Simulation summary

We ran LDA on HgAg2GeS4 (I-42m, #121) (remark: without LO-TO splitting) and found that its top zone-centre optical mode is 368 cm-1.

We ran r²SCAN on Al3RhIr2 (Cmmm, #65) (remark: without LO-TO splitting) and found that its top zone-centre optical mode is 367 cm-1.

We ran PET-OMAD-S+D3(BJ) (machine-learned potential) on AlIrOsZr (F-43m, #216) (remark: without LO-TO splitting) and found that its top zone-centre optical mode is 300 cm-1.

We ran r²SCAN on AlIn3NP3 (Cm) (remark: without LO-TO splitting) and found that its top zone-centre optical mode is 661 cm-1.

We ran AM05 on WC-type niobium nitride (uniaxially strained by -3% along [11-20], zero transverse strain) (remark: without LO-TO splitting) and found that its top zone-centre optical mode is 578 cm-1.

We ran GGA-PBEsol on chalcopyrite silver gallium selenide (+1.6% strain applied along the [110] axis) (remark: without LO-TO splitting) and found that its top zone-centre optical mode is 237 cm-1. Measurements on unstrained AgGaSe2 (I-42d) find a highest zone-centre phonon of 252.1 cm⁻¹ (polarised infrared spectroscopy).

When ordered Sn0.0625Ge0.75Si0.1875 (P3m1, #156) (+3% biaxial strain parallel to (0001), zero out-of-plane strain) is calculated with r²SCAN (remark: without LO-TO splitting), the top zone-centre optical mode is 385 cm-1.

We ran GGA-PBEsol on ZnHgMg2Te4 (Pmm2, #25) (+0.8% biaxial strain parallel to (100)) (remark: without LO-TO splitting) and found that its top zone-centre optical mode is 259 cm-1.

We ran r²SCAN on MgLiRbCl4 (I4mm, #107) (remark: without LO-TO splitting) and found that its top zone-centre optical mode is 419 cm-1.

We ran PET-OMat-S (machine-learned potential) on HfMoSn2S8 (C2/m) (at 2 GPa) (remark: without LO-TO splitting) and found that its top zone-centre optical mode is 332 cm-1.

When WPd3 (I4/mmm) (at 10 GPa) is calculated with PET-OMat-S (machine-learned potential) (remark: without LO-TO splitting), the top zone-centre optical mode is 226 cm-1.

We ran r²SCAN on Ni8Nb (I4/mmm, #139) (remark: without LO-TO splitting) and found that its top zone-centre optical mode is 280 cm-1.

We ran r²SCAN on HfGe (Fm-3m, #225) (remark: without LO-TO splitting) and found that its top zone-centre optical mode is 223 cm-1.

We ran HSE06 on CaSiSeO6 (P312, #149) (at the lattice parameters of CaGeSeO6) (remark: without LO-TO splitting) and found that its top zone-centre optical mode is 777 cm-1.

We ran GGA-PBEsol on ordered CdS0.8Te0.2 (R3m, #160) (remark: without LO-TO splitting) and found that its top zone-centre optical mode is 291 cm-1.

We ran HSE06 on GePb2Si2C4Sn (P1) (+1% uniaxial strain along [001], other dimensions held) (remark: without LO-TO splitting) and found that its top zone-centre optical mode is 734 cm-1.

We ran HSE06 on ScPdGa5 (P4/mmm) (remark: without LO-TO splitting) and found that its top zone-centre optical mode is 245 cm-1.

When In3Mo2Sb (Fmm2, #42) is calculated with HSE06 (remark: without LO-TO splitting), the top zone-centre optical mode is 244 cm-1.

We ran GGA-PBEsol on ordered Zr2.5Ti0.5Sn (I4/mmm, #139) (remark: without LO-TO splitting) and found that its top zone-centre optical mode is 212 cm-1.

When FrLuSe2 (R-3m) (+1.6% biaxial strain in the (10-10) plane, other dimensions held) is calculated with GGA-PBEsol (remark: without LO-TO splitting), the top zone-centre optical mode is 163 cm-1.

When Ni7Ir (Fm-3m, #225) is calculated with PET-OMat-S (machine-learned potential) (remark: without LO-TO splitting), the top zone-centre optical mode is 291 cm-1.

When Sn3GeO8 (P-4m2) (at 5 GPa) is calculated with GGA-PBEsol (remark: without LO-TO splitting), the top zone-centre optical mode is 797 cm-1.

We ran HISS on ilmenite-type zinc metastannate (R-3, #148) (remark: without LO-TO splitting) and found that its top zone-centre optical mode is 681 cm-1.

We ran r²SCAN on TlSe-type In0.5Ga0.5Te (-2% biaxial strain parallel to (110)) (remark: without LO-TO splitting) and found that its top zone-centre optical mode is 230 cm-1.